Q: What does DFT (LDA) give for a (110) superlattice of rutile TiO2 and GeO2 (1 and 3 cation planes in turn, stress-free, space group Pmm2, the ideal rutile cell's axes a ≤ b) (remark: not checked against measurements)?
A: The cell length a is 4.434 Å, the cell length b is 4.434 Å, the length of lattice vector c is 2.875 Å and the V/f.u. is 28.27 Å^3.

Task: estimate the DFT-PBEsol result for SiO2 (silicon dioxide) [#152] (α-quartz).
Answer: a-axis length 4.949 Å and length of lattice vector c 5.442 Å

Task: estimate the DFT-PBEsol result for layered hexagonal GaN doped with 16.7 cat% La, held flat (in-plane cell vectors of the wurtzite phase's (0001) plane scaled by +2% biaxial strain, one special quasi-random Ga40La8N48 cell) (remark: not checked against measurements).
Answer: a-axis lattice parameter 3.382 Å and unit-cell dimension along the c axis 5.180 Å

Q: What does DFT (LDA) give for rutile-phase TiO2 ((101) film strained 25% of the way to the lattice of SnO2, space group P21/c, the ideal rutile cell's axes) (remark: not checked against measurements; its symmetry isn't settled)?
A: The cell length a is 4.587 Å, the cell length b is 4.595 Å, the length of lattice vector c is 2.912 Å, the V/f.u. is 30.68 Å^3 and the largest cell-angle deviation Δθ_max from 90° is 1.1 degrees.

Q: What does DFT-PBEsol give for rutile-phase TiO2 ((110) film at -2% biaxial strain, space group Imma, the ideal rutile cell's axes a ≤ b) (remark: not checked against measurements)?
A: The cell length a is 4.580 Å, the cell length b is 4.580 Å, the length of lattice vector c is 2.880 Å, the V/f.u. is 30.19 Å^3 and the largest cell-angle deviation Δθ_max from 90° is 2.0 degrees.

Q: What does DFT (r2SCAN) give for the polar o-phase of ZrO2 (Pca2₁) ((101) film, biaxial in-plane strain of -1%) (remark: not checked against measurements)?
A: The a-axis lattice parameter is 5.284 Å, the b-axis length is 5.021 Å and the unit-cell dimension along the c axis is 5.094 Å.

In experiments on LiPb (Pm-3m), a = 3.529 Å (CsCl (B2) type, powder, X-ray diffraction).
Q: What does DFT (r2SCAN) give for β-LiPb [Pm-3m] (remark: the lattice has imaginary phonons at 295 K in one or more functionals)?
A: The a-axis length is 3.542 Å.

Task: estimate the DFT (LDA) result for a coherent, periodic multilayer of rock-salt-type MgO and BeO with layers parallel to (110) (period of 4 + 2 cation layers, stress-free P21 structure, a ≤ b in pseudocubic notation) (remark: not checked against measurements).
Answer: cell length a 3.819 Å, cell length b 4.255 Å, length of lattice vector c 4.311 Å, V/f.u. 17.49 Å^3 and largest cell-angle deviation Δθ_max from 90° 3.0 degrees

Q: What does r²SCAN+rVV10 give for wurtzite GaN doped with 4.17% Gd on the cation sites (fully relaxed, single Ga46Gd2N48 SQS) (remark: not checked against measurements)?
A: The a-axis lattice parameter is 3.204 Å and the unit-cell dimension along the c axis is 5.204 Å.

In experiments on LuAuGe (P63mc), a = 4.377, c = 7.117 Å (single crystal, 295 K, single-crystal X-ray diffraction).
Task: estimate the DFT (r2SCAN) result for LuAuGe (lutetium gold germanide) [#186].
Answer: a-axis length 4.394 Å and length of lattice vector c 7.152 Å

Q: What does r²SCAN+rVV10 give for cubic rocksalt (B1) GaN with zinc and hafnium substituting 4.17% and 4.17% of the cations, respectively (fully relaxed, single Ga44Zn2Hf2N48 SQS) (remark: not checked against measurements)?
A: The a-axis lattice parameter is 4.235 Å.

Task: estimate the r²SCAN+rVV10 result for wurtzite Zn0.750Cd0.250O, 180° domain wall, (11-20) wall plane (a-plane (armchair) inversion domain boundary, one random occupation of 240 lattice sites).
Answer: cell length a (monodomain) 3.315 Å and monodomain lattice parameter c 5.320 Å